Co7AgNi2 (space group P3m1) by r2SCAN => D(E) averaged from about 0.2 eV below to about 0.2 eV above E_F 0.681 states/eV per atom, spin polarisation in the vicinity of the Fermi level -61.52 %, largest single-site spin moment (m_max) 1.981 μB
K2TeI2Br2 (space group Pmmn) by PET-OMAD-S (machine-learned potential) => average volume per atom 38.3 Å³/atom
Ti2NbCu12 (space group I4/m) by r2SCAN => average volume per atom 12.5 Å³/atom
CsO2Cl (space group Cmcm) by GLLB-SC (remark: doubtful: the differences between the cells may be largely numerical noise or rounding) => CBM effective mass 1.10 m₀
LaNa2BiS4 (space group P-1), ε_[001] = -2%, uniaxial by r2SCAN => length of lattice vector a 8.223 Å, unit cell dimension b 8.272 Å, cell parameter along the c axis 8.992 Å, calculated density 4.454 g/cm³, average nearest-neighbor distance ⟨d_NN⟩ 2.844 Å, shortest Na–neighbor distance in the first coordination shell 2.845 Å
ZrTiSnS6 (space group R-3), R-3 ordering, 100% unlike pairs by LDA (remark: doubtful: it includes the strain energy of another functional's geometry) => formation enthalpy -1.30 eV/atom
Ti2Sn3 (space group Fdd2) by PBEsol => formation enthalpy -0.21 eV/atom
Pb3GeO5 (space group P-43m) by PBEsol => average volume per atom 16.8 Å³/atom; vs measured: Pb3GeO5 (P21): volume = 16.69 Å³/atom (diffraction)
wurtzite-stannite Ag2HgSnSe4, ε_[001] = +2%, uniaxial by HSE06 => computed direct band gap 0.448 eV
VCr7 (space group I4/mmm) by r2SCAN+rVV10 => D(E) averaged from about 0.2 eV below to about 0.2 eV above E_F 0.533 states/eV per atom
K3ErV2O8 (space group P-3m1) by mBEEF => largest single-site spin moment (m_max) 2.782 μB
Y2AuMg (space group Fm-3m), ε_biax = +1% in the (111) plane by PBEsol => D(E) averaged from about 0.2 eV below to about 0.2 eV above E_F 0.870 states/eV per atom, average band velocity magnitude at E_F 3.265 10⁵ m/s, E_strained − E_unstrained 1.539 meV atom⁻¹, average in-plane stress (tensile positive) 1.119 GPa
Nb2MoRu (space group P4/mmm) by HSE06 => computed electronic band gap 0.00 eV
BaLa2ZnS5 (space group I4/mcm) by PET-OMat-S (machine-learned potential) => formation enthalpy -1.88 eV/atom
CaIrO3-type Al2O3 (space group Cmcm) by r2SCAN => average volume per atom 8.1 Å³/atom; vs measured: Al2O3 (R-3c): volume = 8.49 Å³/atom (diffraction)
C10H14O4Ni (space group P-1) by HSE06 => computed direct band gap 3.934 eV